Relaxed structures from a DFT study of interstitial Fe in BeO (P63mc)

They can include metastable forms and reference structures, such as a clean host or a free molecule. Learned potentials proposed many of the starting structures, and made any amorphous part.

A periodic cell (Be52FeO52, charge +2), relaxed in r2SCAN with forces of up to 0.25 eV/Å left:
105
Lattice="6.7271 6.991 0 -2.6908 9.3213 0 4.0363 2.3303 8.741" pbc="T T T"
O 5.366 6.222 1.643
O -1.334 8.54 1.643
O 3.931 8.608 1.607
O 6.732 8.565 1.648
O 0.099 10.947 1.61
O 2.689 10.888 1.645
O 4.041 13.102 1.606
O 1.354 3.893 1.657
O 4.054 3.918 1.651
O -0.009 6.215 1.654
O 2.687 6.234 1.655
O 1.313 8.56 1.652
O 5.39 10.857 1.653
Be 4.038 14.527 2.007
Be 5.155 7.907 2.062
Be -1.125 10.239 2.057
Be 2.719 3.169 2.187
Be 1.345 5.448 2.186
Be 3.99 5.435 2.208
Be 0.034 7.741 2.208
Be 2.63 7.778 2.187
Be 1.392 10.104 2.186
Be 4.013 10.15 2.185
Be 6.737 10.151 2.206
Be 2.664 12.403 2.186
Be 5.408 12.388 2.186
Fe 6.726 7 2.782
O 2.697 3.119 3.835
O 1.344 5.443 3.833
O 4.024 5.444 3.845
O 0.002 7.769 3.844
O 2.684 7.783 3.833
O 5.36 7.789 3.849
O 8.095 7.789 3.85
O 1.347 10.109 3.836
O 4.033 10.109 3.832
O 6.73 10.116 3.844
O 2.689 12.435 3.834
O 5.378 12.433 3.83
O 4.033 14.747 3.869
Be 1.356 3.907 4.383
Be 4.035 3.886 4.384
Be 2.67 6.228 4.379
Be 1.349 8.556 4.383
Be 3.982 8.585 4.394
Be 0.053 10.915 4.396
Be 2.691 10.885 4.379
Be 5.373 10.89 4.381
Be 4.035 13.157 4.392
Be 6.732 13.195 4.378
Be 5.294 6.173 4.47
Be 6.727 8.653 4.467
Be 5.46 15.491 4.468
O 4.035 3.894 6.03
O 2.689 6.223 6.016
O 5.373 6.224 6.047
O 1.346 8.553 6.025
O 4.033 8.556 6.018
O 6.726 8.56 6.044
O 9.419 8.555 6.027
O 2.689 10.881 6.026
O 5.377 10.884 6.017
O 8.071 10.885 6.025
O 4.035 13.216 6.024
O 6.725 13.214 6.014
O 5.387 15.545 6.043
Be 2.685 3.124 6.548
Be 1.348 10.101 6.548
Be 2.691 12.436 6.545
Be 5.389 12.433 6.549
Be 8.07 12.445 6.547
Be 4.019 5.444 6.569
Be 2.694 7.768 6.553
Be 5.37 7.784 6.577
Be 8.074 7.781 6.57
Be 4.039 10.108 6.555
Be 6.718 10.124 6.567
Be 4.035 14.768 6.569
Be 6.736 14.754 6.566
O 4.039 5.439 8.213
O 6.731 5.458 8.202
O 2.7 7.764 8.195
O 5.379 7.777 8.213
O 8.072 7.787 8.213
O 4.028 10.104 8.209
O 6.712 10.109 8.202
O 9.409 10.115 8.217
O 2.7 12.442 8.214
O 5.387 12.433 8.192
O 8.072 12.449 8.192
O 6.719 14.759 8.199
O 8.069 17.087 8.221
Be 4.038 3.898 8.681
Be 5.384 6.227 8.74
Be 4.035 8.547 8.736
Be 6.716 8.56 8.739
Be 9.408 8.557 8.674
Be 2.697 10.882 8.67
Be 5.37 10.886 8.731
Be 8.03 10.911 8.684
Be 4.076 13.237 8.686
Be 6.725 13.21 8.728
Be 9.42 13.206 8.732
Be 8.074 15.491 8.68
Be 5.385 15.552 8.732

A periodic cell (Be52FeO52, charge +2, net moment 2 μB), relaxed in r2SCAN with forces of up to 0.19 eV/Å left:
105
Lattice="6.7271 6.991 0 -2.6908 9.3213 0 4.0363 2.3303 8.741" pbc="T T T"
Be 1.345 3.896 0.007
Be 0.003 6.214 0.004
Be 2.665 6.232 0.007
Be 1.348 8.554 0.002
Be 2.681 10.869 0.005
Be 5.387 10.864 0.006
Be 4.003 14.649 1.275
O 5.294 6.243 1.533
O -1.32 8.549 1.602
O 3.95 8.61 1.619
O 0.077 10.939 1.625
O 4.032 13.155 1.576
O 1.348 3.89 1.662
O 4.045 3.919 1.652
O -0.01 6.223 1.655
O 2.672 6.233 1.659
O 6.729 8.529 1.664
O 1.318 8.56 1.66
O 2.691 10.901 1.658
O 5.385 10.879 1.659
Be 5.196 7.901 2.067
Be -1.164 10.251 2.117
Be 2.716 3.163 2.195
Be 1.336 5.448 2.193
Be 3.992 5.44 2.192
Be 0.02 7.747 2.21
Be 2.639 7.78 2.19
Be 1.385 10.113 2.196
Be 4.017 10.155 2.191
Be 6.729 10.153 2.206
Be 2.681 12.444 2.194
Be 5.385 12.438 2.194
Fe 6.715 6.789 2.833
O 2.705 3.123 3.845
O 1.342 5.447 3.837
O 4.038 5.449 3.841
O 2.689 7.779 3.839
O 5.384 7.751 3.834
O 1.358 10.109 3.849
O 4.039 10.1 3.839
O 6.728 10.114 3.84
O 2.699 12.44 3.842
O 5.376 12.437 3.833
O 0.005 7.773 3.852
O 8.12 7.804 3.857
O 4.039 14.757 4.102
Be 1.354 3.907 4.376
Be 4.045 3.893 4.38
Be 2.676 6.219 4.375
Be 1.355 8.555 4.384
Be 3.993 8.57 4.389
Be 6.745 8.636 4.444
Be 0.054 10.914 4.397
Be 2.699 10.889 4.379
Be 5.377 10.892 4.378
Be 4.044 13.177 4.411
Be 6.726 13.196 4.38
Be 5.304 6.142 4.53
Be 5.471 15.483 4.518
O 4.041 3.901 6.029
O 2.686 6.218 6.018
O 1.353 8.553 6.046
O 4.043 8.553 6.014
O 6.724 8.555 6.033
O 2.686 10.878 6.047
O 5.383 10.88 6.018
O 8.07 10.885 6.018
O 6.724 13.212 6.02
O 5.356 6.228 6.102
O 9.43 8.556 6.05
O 4.04 13.195 6.06
O 5.409 15.553 6.088
Be 2.688 3.141 6.532
Be 2.709 7.759 6.543
Be 1.351 10.097 6.531
Be 4.052 10.103 6.542
Be 2.694 12.446 6.547
Be 8.066 12.443 6.548
Be 4.014 5.445 6.59
Be 5.372 7.783 6.591
Be 8.064 7.781 6.566
Be 6.723 10.119 6.561
Be 5.389 12.427 6.563
Be 6.735 14.745 6.572
Be 4.038 14.76 6.581
O 4.034 5.435 8.232
O 6.729 5.456 8.22
O 2.71 7.75 8.188
O 5.375 7.782 8.226
O 8.041 7.782 8.191
O 4.045 10.1 8.197
O 6.718 10.111 8.204
O 9.405 10.139 8.189
O 5.386 12.428 8.211
O 2.695 12.453 8.213
O 8.067 12.452 8.199
O 6.711 14.744 8.201
O 8.066 17.09 8.316
Be 9.304 8.616 8.625
Be 2.776 10.929 8.634
Be 4.035 3.901 8.701
Be 8.031 10.92 8.696
Be 4.074 13.241 8.706
Be 8.076 15.38 8.658
Be 5.374 15.55 8.738

A periodic cell (Be52FeO52, charge +2, net moment 4 μB), relaxed in r2SCAN with forces of up to 0.38 eV/Å left:
105
Lattice="6.7271 6.991 0 -2.6908 9.3213 0 4.0363 2.3303 8.741" pbc="T T T"
Be 1.345 3.901 0.009
Be 0.003 6.222 0.001
Be 2.665 6.238 0.01
Be 1.358 8.556 0.001
Be 2.684 10.867 0.013
Be 5.385 10.869 0.013
Be 4.036 14.663 1.198
O 5.315 6.27 1.53
O -1.283 8.587 1.534
O 3.969 8.612 1.621
O 0.069 10.944 1.626
O 4.038 13.177 1.571
O 1.348 3.898 1.661
O 4.051 3.93 1.653
O -0.01 6.235 1.654
O 2.68 6.239 1.66
O 6.729 8.535 1.657
O 1.334 8.565 1.658
O 2.691 10.912 1.662
O 5.384 10.886 1.664
Be 5.238 7.925 2.086
Be -1.199 10.252 2.087
Be 2.714 3.164 2.19
Be 1.337 5.453 2.189
Be 3.997 5.452 2.189
Be 0.031 7.764 2.19
Be 2.655 7.787 2.189
Be 1.379 10.118 2.192
Be 6.731 10.143 2.197
Be 4.016 10.156 2.192
Be 5.385 12.445 2.192
Be 2.686 12.455 2.197
Fe 6.727 6.553 2.872
O 2.697 3.12 3.84
O 1.338 5.447 3.834
O 4.032 5.456 3.844
O -0.002 7.776 3.849
O 2.687 7.78 3.837
O 5.364 7.764 3.822
O 8.086 7.761 3.829
O 1.346 10.108 3.847
O 4.033 10.108 3.84
O 6.727 10.108 3.835
O 2.698 12.438 3.849
O 5.372 12.434 3.836
O 4.03 14.712 4.225
Be 1.347 3.903 4.372
Be 4.04 3.891 4.377
Be 2.663 6.225 4.378
Be 1.358 8.554 4.376
Be 4.001 8.573 4.382
Be 6.722 8.613 4.416
Be 0.033 10.906 4.379
Be 2.689 10.884 4.375
Be 5.381 10.885 4.375
Be 6.722 13.193 4.378
Be 4.04 13.138 4.453
Be 5.244 6.178 4.579
Be 5.508 15.491 4.569
O 4.037 3.901 6.022
O 2.685 6.218 6.022
O 6.723 8.55 6.021
O 1.347 8.554 6.039
O 4.04 8.553 6.012
O 9.422 8.554 6.035
O 2.678 10.879 6.043
O 5.387 10.877 6.016
O 8.069 10.887 6.015
O 6.72 13.213 6.021
O 5.339 6.236 6.13
O 4.039 13.172 6.09
O 5.419 15.558 6.116
Be 2.685 3.141 6.527
Be 2.707 7.764 6.537
Be 1.345 10.098 6.522
Be 4.051 10.103 6.531
Be 8.064 12.443 6.546
Be 4.003 5.439 6.606
Be 5.372 7.795 6.598
Be 8.061 7.79 6.574
Be 6.726 10.114 6.553
Be 2.685 12.446 6.556
Be 5.391 12.419 6.574
Be 6.741 14.74 6.586
Be 4.034 14.754 6.585
O 4.028 5.44 8.239
O 6.73 5.46 8.223
O 2.715 7.751 8.181
O 5.375 7.789 8.229
O 8.045 7.79 8.2
O 4.061 10.101 8.177
O 6.723 10.111 8.2
O 9.403 10.146 8.182
O 5.392 12.428 8.216
O 2.695 12.464 8.203
O 8.069 12.455 8.198
O 6.715 14.742 8.208
O 8.07 17.091 8.294
Be 9.307 8.63 8.615
Be 2.804 10.945 8.614
Be 4.034 3.904 8.71
Be 8.033 10.923 8.7
Be 4.074 13.244 8.708
Be 8.081 15.372 8.651
Be 5.375 15.553 8.74

A periodic cell (Be52FeO52, charge +4, net moment 2 μB), relaxed in r2SCAN with forces of up to 0.47 eV/Å left:
105
Lattice="6.7271 6.991 0 -2.6908 9.3213 0 4.0363 2.3303 8.741" pbc="T T T"
Be 1.357 3.896 0.013
Be 0.003 6.195 0.008
Be 2.674 6.221 0.007
Be 1.364 8.548 0.015
Be 2.691 10.872 0.02
Be 5.364 10.89 0.011
Be 1.341 13.184 0.015
Be 3.993 8.581 0.056
Be 0.049 10.892 0.077
Be 4.032 13.149 0.062
Fe 6.706 6.98 0.699
O -0.005 6.223 1.645
O 2.704 6.216 1.649
O 1.346 3.872 1.657
O 4.041 3.893 1.675
O 1.333 8.546 1.66
O 4.037 8.552 1.681
O 0.005 10.874 1.713
O 2.688 10.875 1.685
O 5.39 10.867 1.651
O 4.032 13.199 1.693
O 5.465 6.264 1.77
O 6.741 8.451 1.797
O -1.42 8.598 1.798
Be 2.688 3.122 2.197
Be 1.341 5.442 2.183
Be 3.974 5.416 2.189
Be 0.046 7.731 2.19
Be 2.677 7.764 2.194
Be 1.362 10.086 2.201
Be 4.041 10.115 2.197
Be 6.729 10.153 2.184
Be 2.684 12.416 2.196
Be 5.403 12.414 2.199
Be 5.279 7.857 2.364
Be -1.251 10.147 2.38
Be 4.063 14.63 2.365
O 1.343 5.44 3.826
O 4.045 5.445 3.839
O -0.009 7.763 3.829
O 2.683 7.77 3.831
O 6.732 10.091 3.82
O 5.389 12.422 3.84
O 2.703 3.111 3.898
O 5.366 7.777 3.909
O 1.349 10.101 3.906
O 4.039 10.096 3.86
O 2.689 12.422 3.906
O 4.038 14.734 3.914
O 8.094 7.777 3.952
Be 1.316 3.912 4.343
Be 4.041 3.917 4.288
Be 1.338 8.501 4.349
Be 2.718 10.855 4.284
Be 2.667 6.229 4.355
Be 5.39 6.221 4.403
Be 4.006 8.536 4.398
Be 6.709 8.571 4.406
Be 0.004 10.88 4.353
Be 5.402 10.88 4.361
Be 4.081 13.186 4.393
Be 6.728 13.197 4.379
Be 5.396 15.505 4.412
O 2.669 6.24 6.003
O 5.403 6.227 6.029
O 1.328 8.527 6.017
O 4.026 8.519 6.024
O 6.699 8.562 6.032
O 5.419 10.877 6.009
O 8.065 10.891 6.011
O 4.05 13.187 6.042
O 6.724 13.204 6.037
O 5.37 15.495 6.038
O 4.041 3.915 6.138
O 9.402 8.539 6.142
O 2.713 10.856 6.144
Be 2.633 3.153 6.326
Be 1.345 10.025 6.312
Be 2.74 12.45 6.3
Be 4.029 5.633 6.493
Be 7.903 7.667 6.497
Be 4.209 10.005 6.491
Be 2.673 7.77 6.572
Be 5.375 7.769 6.58
Be 6.739 10.109 6.575
Be 5.411 12.42 6.579
Be 8.059 12.453 6.564
Be 4.033 14.737 6.586
Be 6.714 14.73 6.582
Be 4.03 4.028 7.893
Be 9.299 8.475 7.887
Be 2.812 10.789 7.885
O 4.03 5.511 8.145
O 8.015 7.727 8.148
O 4.105 10.065 8.143
O 6.713 5.402 8.235
O 2.67 7.789 8.219
O 5.382 7.766 8.22
O 6.758 10.104 8.222
O 9.461 10.077 8.205
O 2.624 12.384 8.245
O 5.367 12.425 8.233
O 8.077 12.421 8.22
O 6.731 14.766 8.234
O 8.073 17.135 8.216

A periodic cell (Be52FeO52, charge +4, net moment 4 μB), relaxed in r2SCAN with forces of up to 0.15 eV/Å left:
105
Lattice="6.7271 6.991 0 -2.6908 9.3213 0 4.0363 2.3303 8.741" pbc="T T T"
Be 1.353 3.894 0.01
Be 0.001 6.199 0.011
Be 2.67 6.224 0.004
Be 1.36 8.547 0.019
Be 3.996 8.577 0.03
Be 2.69 10.873 0.019
Be 5.363 10.889 0.006
Be 1.339 13.187 0.013
Be 0.048 10.894 0.076
Be 4.028 13.152 0.057
Fe 6.738 6.991 0.756
O 0.002 6.214 1.647
O 2.709 6.214 1.646
O 5.39 10.867 1.648
O 1.349 3.872 1.655
O 4.043 3.891 1.675
O 1.346 8.544 1.663
O 4.044 8.548 1.669
O 0.009 10.87 1.713
O 2.692 10.877 1.685
O 4.035 13.199 1.693
O 5.469 6.261 1.772
O -1.346 8.544 1.835
O 6.734 8.479 1.796
Be 2.688 3.12 2.2
Be 1.344 5.442 2.184
Be 3.965 5.406 2.195
Be 0.057 7.726 2.21
Be 2.681 7.764 2.191
Be 1.37 10.082 2.203
Be 4.043 10.113 2.192
Be 6.732 10.171 2.193
Be 2.686 12.416 2.197
Be 5.409 12.412 2.197
Be 5.268 7.858 2.37
Be -1.214 10.125 2.391
Be 4.096 14.618 2.376
O 1.347 5.439 3.826
O 4.046 5.445 3.838
O 2.69 7.77 3.831
O 6.731 10.093 3.822
O 5.391 12.422 3.839
O 2.701 3.109 3.889
O 0.006 7.755 3.854
O 5.367 7.776 3.909
O 8.095 7.773 3.949
O 1.347 10.099 3.902
O 4.04 10.094 3.857
O 2.688 12.42 3.918
O 4.042 14.731 3.92
Be 1.319 3.912 4.346
Be 4.029 3.916 4.295
Be 2.714 10.845 4.281
Be 2.667 6.231 4.355
Be 5.393 6.219 4.404
Be 1.344 8.501 4.358
Be 4.006 8.536 4.401
Be 6.71 8.571 4.405
Be 0.007 10.884 4.372
Be 5.399 10.88 4.361
Be 4.088 13.185 4.392
Be 6.734 13.195 4.385
Be 5.405 15.499 4.419
O 2.667 6.242 6.002
O 5.403 6.228 6.028
O 1.329 8.527 6.022
O 4.025 8.52 6.026
O 6.696 8.562 6.028
O 5.411 10.879 6.007
O 8.05 10.899 5.998
O 4.049 13.188 6.042
O 6.719 13.204 6.04
O 5.368 15.494 6.042
O 4.038 3.918 6.123
O 9.395 8.536 6.131
O 2.708 10.858 6.143
Be 2.73 12.451 6.221
Be 1.335 10.022 6.343
Be 2.608 3.162 6.377
Be 4.028 5.635 6.49
Be 7.903 7.667 6.494
Be 4.206 10.005 6.494
Be 2.672 7.771 6.574
Be 5.374 7.77 6.58
Be 6.732 10.112 6.57
Be 5.408 12.419 6.582
Be 8.053 12.454 6.561
Be 4.031 14.737 6.588
Be 6.713 14.729 6.584
Be 4.018 4.023 7.869
Be 9.283 8.495 7.877
Be 2.81 10.806 7.869
O 4.026 5.508 8.139
O 8.01 7.729 8.146
O 4.097 10.069 8.143
O 9.417 10.101 8.123
O 6.712 5.403 8.235
O 2.668 7.792 8.22
O 5.378 7.765 8.219
O 6.745 10.105 8.216
O 5.362 12.426 8.235
O 8.071 12.428 8.216
O 6.727 14.767 8.236
O 8.059 17.142 8.197
O 2.611 12.39 8.265

A periodic cell (Be52FeO52, net moment 2 μB), relaxed in r2SCAN with forces of up to 0.40 eV/Å left:
105
Lattice="6.7271 6.991 0 -2.6908 9.3213 0 4.0363 2.3303 8.741" pbc="T T T"
Be 1.35 3.903 0.009
Be 0.009 6.202 0.001
Be 2.666 6.211 0.008
Be 1.407 8.536 0.015
Be 4.052 8.55 0.022
Be 0.018 10.885 0.021
Be 2.696 10.874 0.012
Be 5.372 10.905 0.016
Be 1.322 13.182 0.01
Be 4.025 13.207 0.019
Fe 6.767 6.829 1.125
O -0.882 8.659 1.511
O 6.737 8.739 1.636
O 1.35 3.92 1.661
O 4.001 3.858 1.665
O 5.096 6.126 1.659
O -0.009 6.215 1.65
O 2.624 6.212 1.659
O 1.471 8.543 1.659
O 4.068 8.56 1.671
O 0.051 10.926 1.671
O 2.704 10.876 1.661
O 5.368 10.927 1.663
O 3.99 13.203 1.682
Be 2.674 3.111 2.202
Be 1.312 5.447 2.196
Be 3.888 5.382 2.224
Be 0.125 7.753 2.19
Be 2.74 7.761 2.199
Be 1.376 10.092 2.188
Be 4.049 10.114 2.196
Be 6.724 10.182 2.207
Be 2.658 12.403 2.198
Be 5.361 12.467 2.2
Be 5.355 7.79 2.281
Be -1.216 10.096 2.26
Be 3.755 14.654 2.34
O 0.006 7.759 3.839
O 2.698 7.76 3.849
O 1.347 10.092 3.848
O 2.679 3.107 3.858
O 1.33 5.441 3.85
O 3.994 5.422 3.873
O 5.371 7.77 3.879
O 8.091 7.769 3.868
O 4.039 10.102 3.85
O 6.727 10.116 3.853
O 2.672 12.419 3.854
O 5.37 12.439 3.851
O 3.989 14.723 3.902
Be 1.34 3.892 4.388
Be 4.019 3.877 4.394
Be 2.666 6.216 4.395
Be 5.347 6.213 4.407
Be 1.346 8.538 4.375
Be 4.024 8.548 4.388
Be 6.73 8.554 4.37
Be 0.01 10.877 4.392
Be 2.688 10.867 4.378
Be 5.387 10.885 4.376
Be 4.024 13.179 4.41
Be 6.718 13.207 4.386
Be 5.371 15.519 4.355
O 4.034 3.886 6.037
O 2.677 6.221 6.036
O 5.374 6.216 6.035
O 1.339 8.537 6.019
O 4.031 8.536 6.02
O 6.722 8.548 6.016
O 9.417 8.543 6.038
O 2.7 10.87 6.028
O 5.397 10.879 6.016
O 8.076 10.881 6.032
O 4.041 13.193 6.037
O 6.724 13.204 6.036
O 5.375 15.52 6.011
Be 8.049 7.746 6.522
Be 1.352 10.084 6.544
Be 4.07 10.083 6.521
Be 2.695 12.434 6.55
Be 2.688 3.112 6.555
Be 4.026 5.455 6.551
Be 2.681 7.773 6.567
Be 5.379 7.769 6.559
Be 6.738 10.098 6.559
Be 5.386 12.424 6.573
Be 8.068 12.432 6.574
Be 4.031 14.751 6.561
Be 6.72 14.756 6.563
O 4.137 10.055 8.14
O 6.717 5.433 8.21
O 4.03 5.495 8.185
O 8.01 7.726 8.163
O 2.683 7.784 8.218
O 5.379 7.765 8.202
O 6.765 10.089 8.208
O 9.413 10.1 8.204
O 5.393 12.42 8.223
O 8.078 12.433 8.224
O 2.722 12.461 8.176
O 6.714 14.755 8.219
O 8.074 17.047 8.174
Be 9.301 8.473 8.621
Be 2.909 10.862 8.646
Be 4.046 4.003 8.705

A periodic cell (Be52FeO52, charge -2), relaxed in r2SCAN with forces of up to 0.17 eV/Å left:
105
Lattice="6.7271 6.991 0 -2.6908 9.3213 0 4.0363 2.3303 8.741" pbc="T T T"
Be 1.324 8.534 0.002
Be 0.006 1.246 0.095
Be 5.534 6.28 0.068
Be -1.5 8.606 0.069
O 1.348 3.927 1.642
O 4.055 3.939 1.64
O -0.044 6.22 1.641
O 2.562 6.218 1.64
O 4.872 6.527 1.576
O 1.453 8.534 1.64
O 3.999 8.694 1.639
O -0.837 8.86 1.574
O 2.644 10.848 1.634
O 5.426 10.837 1.641
O 0.08 11.036 1.639
O 6.764 8.649 1.676
O 4.027 12.834 1.664
Fe 4.036 15.849 1.718
Be 2.733 7.777 2.147
Be 1.334 10.082 2.145
Be 2.71 3.196 2.166
Be 1.297 5.462 2.166
Be 3.956 5.495 2.163
Be 0.066 7.801 2.153
Be 5.263 7.887 2.238
Be 6.755 10.121 2.172
Be -1.206 10.225 2.228
Be 4.023 10.158 2.168
Be 2.617 12.342 2.173
Be 5.426 12.328 2.178
Be 4.027 14.167 2.331
O 2.69 3.141 3.825
O 4.022 5.446 3.831
O 1.333 5.451 3.832
O 0.007 7.755 3.818
O 2.71 7.768 3.816
O 1.34 10.092 3.811
O 4.036 10.117 3.832
O 6.733 10.116 3.844
O 2.669 12.416 3.834
O 5.391 12.406 3.848
O 5.364 7.809 3.882
O 8.095 7.804 3.868
O 4.034 14.661 3.923
Be 5.379 6.209 4.342
Be 1.348 8.528 4.33
Be 5.386 15.527 4.332
Be 1.341 3.903 4.365
Be 4.031 3.904 4.366
Be 2.69 6.224 4.364
Be 4.023 8.56 4.388
Be 6.734 8.559 4.376
Be 0.01 10.899 4.368
Be 2.683 10.868 4.356
Be 5.387 10.866 4.383
Be 4.037 13.147 4.437
Be 6.724 13.209 4.369
O 1.342 8.505 5.947
O 4.042 3.899 5.989
O 2.687 6.216 6.006
O 5.387 6.223 6.007
O 4.023 8.549 6.018
O 6.727 8.558 6.019
O 9.42 8.567 5.977
O 2.697 10.878 5.972
O 5.382 10.872 6.021
O 8.059 10.895 5.995
O 4.052 13.189 6.028
O 6.718 13.204 6.013
O 5.39 15.541 5.999
Be 2.691 3.129 6.533
Be 1.344 10.071 6.468
Be 2.689 12.433 6.544
Be 4.042 14.772 6.545
Be 6.725 14.766 6.545
Be 4.045 5.439 6.578
Be 2.68 7.768 6.554
Be 5.38 7.773 6.555
Be 8.088 7.779 6.561
Be 4.019 10.101 6.576
Be 6.731 10.101 6.563
Be 5.383 12.419 6.572
Be 8.073 12.438 6.551
O 8.07 16.966 7.991
O 9.373 10.162 8.11
O 2.74 12.483 8.116
O 4.046 5.478 8.175
O 6.735 5.465 8.185
O 2.691 7.754 8.19
O 5.378 7.781 8.188
O 8.061 7.765 8.168
O 4.045 10.083 8.177
O 6.731 10.11 8.195
O 5.384 12.427 8.201
O 8.066 12.454 8.186
O 6.71 14.746 8.188
Be 5.361 6.216 8.71
Be 6.742 8.548 8.732
Be 4.016 8.564 8.714
Be 8.08 10.893 8.729
Be 4.033 13.231 8.724
Be 6.719 13.208 8.726
Be 9.452 13.185 8.715
Be 5.393 15.579 8.712
Be 8.07 15.556 8.739

A periodic cell (Be52FeO52, charge -2, net moment 2 μB), relaxed in r2SCAN with forces of up to 0.17 eV/Å left:
105
Lattice="6.7271 6.991 0 -2.6908 9.3213 0 4.0363 2.3303 8.741" pbc="T T T"
Be 1.373 8.548 0.015
Be 4.023 8.585 0.006
Be 0.006 10.901 0.006
Be 2.692 10.902 0.015
Be 4.053 13.203 0.022
Be 2.666 6.233 0.052
O 4.655 6.607 1.329
O -1.016 8.709 1.528
Fe 3.842 15.726 1.506
O 1.333 3.909 1.638
O 4.028 3.898 1.606
O -0.073 6.221 1.646
O 2.399 6.322 1.592
O 1.385 8.602 1.647
O 6.733 8.603 1.626
O 3.953 8.743 1.649
O 5.412 10.857 1.647
O 2.657 10.91 1.659
O 0.03 10.97 1.655
O 4.084 12.983 1.663
Be 2.675 7.768 2.143
Be 2.699 3.185 2.168
Be 4.534 5.352 2.244
Be 1.3 5.47 2.168
Be 0.054 7.784 2.157
Be 5.2 7.86 2.177
Be -1.267 10.135 2.199
Be 1.342 10.125 2.174
Be 6.743 10.105 2.173
Be 4.01 10.187 2.196
Be 2.655 12.443 2.189
Be 5.416 12.37 2.197
Be 3.82 14.24 2.619
O 2.696 3.12 3.833
O 1.327 5.439 3.836
O 0.048 7.757 3.824
O 2.697 7.777 3.824
O 5.349 7.818 3.827
O 8.095 7.758 3.845
O 1.349 10.102 3.838
O 6.742 10.087 3.828
O 3.987 5.441 3.863
Be 5.488 6.148 3.945
O 4.034 10.117 3.855
O 2.7 12.406 3.884
O 5.414 12.37 3.868
O 4.206 14.581 4.11
Be 2.697 6.219 4.332
Be 6.72 8.527 4.342
Be 1.348 3.898 4.35
Be 4.045 3.917 4.369
Be 1.367 8.539 4.355
Be 4.025 8.539 4.375
Be 5.404 10.843 4.38
Be 0.011 10.888 4.367
Be 2.687 10.867 4.388
Be 6.737 13.199 4.373
Be 5.445 15.504 4.391
Be 4.086 13.085 4.521
O 4.055 3.897 6.003
O 2.689 6.224 6.011
O 1.356 8.537 6.003
O 4.035 8.54 6.011
O 6.728 8.549 5.985
O 9.427 8.56 6.009
O 2.698 10.863 6.029
O 5.401 10.864 6.023
O 8.069 10.894 5.988
O 6.728 13.21 6.027
O 5.425 15.539 6.032
O 5.406 6.214 6.057
O 4.056 13.142 6.109
Be 2.698 3.15 6.505
Be 4.075 5.47 6.519
Be 5.39 7.733 6.532
Be 2.699 7.764 6.55
Be 8.06 7.76 6.517
Be 4.058 10.078 6.544
Be 6.743 10.089 6.549
Be 8.085 12.445 6.548
Be 4.031 14.77 6.532
Be 1.352 10.084 6.555
Be 2.684 12.425 6.565
Be 5.406 12.411 6.595
Be 6.741 14.768 6.567
O 8.013 7.745 8.106
O 9.401 10.202 8.095
O 6.732 5.44 8.201
O 4.039 5.456 8.191
O 2.704 7.765 8.19
O 5.366 7.771 8.179
O 4.09 10.085 8.164
O 6.744 10.124 8.18
O 5.396 12.433 8.223
O 2.698 12.458 8.176
O 8.067 12.469 8.192
O 6.734 14.768 8.204
O 8.122 17.041 8.159
Be 9.232 8.664 8.635
Be 4.027 3.899 8.711
Be 5.384 6.233 8.715
Be 4.045 8.541 8.736
Be 2.782 10.892 8.682
Be 9.431 13.212 8.731
Be 5.374 15.562 8.718

A periodic cell (Be52FeO52, charge -4), relaxed in r2SCAN with forces of up to 0.66 eV/Å left:
105
Lattice="6.7271 6.991 0 -2.6908 9.3213 0 4.0363 2.3303 8.741" pbc="T T T"
Be 0 1.129 0.065
Be 4.107 14.015 0.424
Fe 4.097 15.898 1.365
O 1.346 3.907 1.625
O 4.015 3.879 1.643
O 2.677 6.201 1.639
O 1.394 8.497 1.627
O 4.04 8.541 1.617
O 2.655 10.805 1.636
O 5.393 10.85 1.638
O 0.042 10.915 1.595
O -0.008 6.199 1.652
O 6.768 8.626 1.698
O 3.981 12.954 1.774
Be 2.68 3.114 2.133
Be 1.317 10.041 2.141
Be 4.044 10.084 2.141
Be 1.327 5.434 2.164
Be 2.732 7.747 2.159
Be 5.344 7.738 2.175
Be 6.731 10.104 2.161
Be -1.243 10.16 2.225
Be 2.622 12.323 2.167
Be 5.38 12.374 2.186
Be 3.911 5.372 2.306
Be 0.104 7.703 2.277
O -1.03 8.642 2.425
Be 3.761 14.375 2.419
O 5.209 6.116 2.478
O 2.669 3.094 3.784
O 1.326 5.406 3.819
O 2.75 7.747 3.811
O 1.324 10.057 3.795
O 4.029 10.104 3.792
O 6.71 10.146 3.828
O 2.645 12.402 3.828
O 0.176 7.612 3.943
O 5.383 7.897 3.926
O 8.036 7.93 3.935
O 5.4 12.388 3.852
O 3.836 5.34 3.972
O 4.077 14.631 3.994
Be 5.44 15.54 4.01
Be 5.35 6.214 4.145
Be 1.329 3.883 4.328
Be -0.032 10.895 4.341
Be 2.684 10.86 4.299
Be 3.987 3.854 4.375
Be 2.635 6.201 4.427
Be 1.393 8.472 4.366
Be 4.045 8.558 4.392
Be 6.712 8.603 4.406
Be 5.378 10.866 4.36
Be 4.068 13.148 4.414
Be 6.745 13.146 4.426
O 1.37 8.501 5.944
O 9.415 8.592 5.922
O 2.732 10.89 5.891
O 8.039 10.906 5.949
O 4.04 3.889 5.962
O 2.652 6.235 6.047
O 5.374 6.236 5.999
O 4.019 8.563 6.024
O 6.717 8.586 6.049
O 5.378 10.873 6.002
O 4.087 13.195 5.997
O 6.722 13.171 6.049
O 5.411 15.568 6.014
Be 1.352 10.074 6.305
Be 2.68 3.156 6.443
Be 2.708 12.47 6.436
Be 5.376 7.769 6.543
Be 8.09 7.771 6.51
Be 4.028 10.106 6.538
Be 4.061 14.812 6.482
Be 4.049 5.459 6.569
Be 2.665 7.799 6.632
Be 6.725 10.113 6.551
Be 5.387 12.425 6.571
Be 8.067 12.443 6.579
Be 6.715 14.791 6.579
O 1.356 10.078 7.773
O 9.336 10.233 7.971
O 2.772 12.562 7.964
O 4.037 5.531 8.16
O 6.722 5.492 8.17
O 2.752 7.79 8.213
O 5.407 7.813 8.199
O 8.087 7.815 8.158
O 4.051 10.133 8.152
O 6.726 10.129 8.188
O 5.381 12.421 8.198
O 8.06 12.464 8.208
O 6.633 14.73 8.174
Be 9.588 8.656 8.536
Be 2.555 11.006 8.513
Be 5.355 6.225 8.68
Be 4.004 8.587 8.716
Be 6.768 8.555 8.705
Be 5.358 10.878 8.72
Be 8.096 10.897 8.688
Be 4.023 13.248 8.659
Be 6.723 13.262 8.708
Be 9.45 13.258 8.702
Be 5.419 15.58 8.686
